According to MACE-MPA-0 (machine-learned potential), LaAlNb2O8 in Cm, no. 8 (remark: doubtful: it relaxed to a cell whose proportions differ from the given one's by over 8%) has a volume of 14.9 Å³/atom. At the PBEsol level, InGa3Al4P6As2 in Pm, no. 6 shows a volume of 21.5 Å³/atom. At the PBEsol level, Li4SrP2 in R-3m, no. 166 shows a volume of 17.3 Å³/atom. At the PW91 level, Ca3Ag in Pm-3m, no. 221 shows a volume of 32.0 Å³/atom. According to PBE, In4Al4P4SbAs3 in Cm, no. 8 has a volume of 26.1 Å³/atom. At the SevenNet-0+D3(BJ) (machine-learned potential) level, BiBr3 in C2/m shows a volume of 34.7 Å³/atom. In the lab, BiBr3 (C2/m) shows a volume of 36.37 Å³/atom (diffraction). According to SevenNet-l3i5 (machine-learned potential), K2NaSbS4 in I-42m has a volume of 28.2 Å³/atom. At the PET-OMat-S (machine-learned potential) level, Li4SrPb3N4 in I-42m, no. 121 shows a volume of 17.6 Å³/atom. According to MACE-MPA-0 (machine-learned potential), Mg4ZnO5 in Immm has a volume of 9.7 Å³/atom. According to PET-OMat-S (machine-learned potential), PbMgSe2 in R-3m has a volume of 25.4 Å³/atom. According to PBEsol, Hf3ZrN4 in R-3m, no. 166 has a volume of 11.5 Å³/atom. According to PET-OMat-S (machine-learned potential), CdPb2Hg3S3Se3 in P31m, no. 157 has a volume of 31.8 Å³/atom. At the LDA level, ZrTe2 in C2/m shows a volume of 28.6 Å³/atom. At the PBEsol level, GaBP2 in P-4m2, no. 115 shows a volume of 15.5 Å³/atom. According to PET-OMat-S+D3(BJ) (machine-learned potential), WSSe in Cm, no. 8 has a volume of 18.8 Å³/atom. At the PBEsol level, L10 PdPt shows a volume of 14.7 Å³/atom. At the PBE level, Na2TaNbO6 in R3, no. 146 shows a volume of 13.3 Å³/atom. At the MACE-MPA-0 (machine-learned potential) level, PtPdSi in C2/m (remark: doubtful) shows a volume of 15.6 Å³/atom. At the PBE level, Ca2MgP2O8 in R-3m, no. 166 shows a volume of 11.3 Å³/atom. According to PET-OMat-S (machine-learned potential), NbBSi2 in R3m (remark: doubtful: it relaxed to a cell whose proportions differ from the given one's by over 8%) has a volume of 13.8 Å³/atom. According to SevenNet-l3i5 (machine-learned potential), LaCu2In in Fm-3m has a volume of 20.4 Å³/atom. Experiment gives LaCu2In (Fm-3m) a volume of 20.14 Å³/atom (diffraction). At the PET-OMat-S (machine-learned potential) level, PtAu5 in C2/m, no. 12 shows a volume of 17.5 Å³/atom. At the LDA level, cubic perovskite CsCdBr3 in Pm-3m shows a volume of 32.0 Å³/atom. In experiments on CsCdBr3 (Pm-3m), the volume is 30.28 Å³/atom (diffraction). According to PBE, SnO2 in P3_121, no. 152 has a volume of 18.3 Å³/atom. In the lab, SnO2 (P42/mnm) shows a volume of 11.92 Å³/atom (diffraction). At the r²SCAN level, CaSi2 in Fddd, no. 70 shows a volume of 20.6 Å³/atom. In the lab, CaSi2 (P-3m1) shows a volume of 22.25 Å³/atom (diffraction). At the PET-OMAD-S (machine-learned potential) level, Hg4ZnCdTe6 in C2, no. 5 shows a volume of 29.3 Å³/atom. According to r²SCAN, NiAs-type MgTe in P63/mmc has a volume of 26.3 Å³/atom. Experiment gives MgTe (P63mc) a volume of 33.00 Å³/atom (diffraction). At the PBEsol level, V6CoNi in Pm-3, no. 200 shows a volume of 12.1 Å³/atom. According to MACE-MPA-0+D3(BJ) (machine-learned potential), Bi2Te3 in R-3m, no. 166 has a volume of 33.9 Å³/atom. Measurements on it find a volume of 33.95 Å³/atom (diffraction). At the SevenNet-l3i5 (machine-learned potential) level, SrZrO3 in Pnma shows a volume of 14.3 Å³/atom. Experiment gives it a volume of 13.79 Å³/atom (diffraction). At the revPBE+D3(BJ) level, In2AlP2As in Cm, no. 8 shows a volume of 24.2 Å³/atom. According to revPBE, scheelite HfGeO4 has a volume of 10.8 Å³/atom. Measurements on it find a volume of 10.34 Å³/atom (diffraction).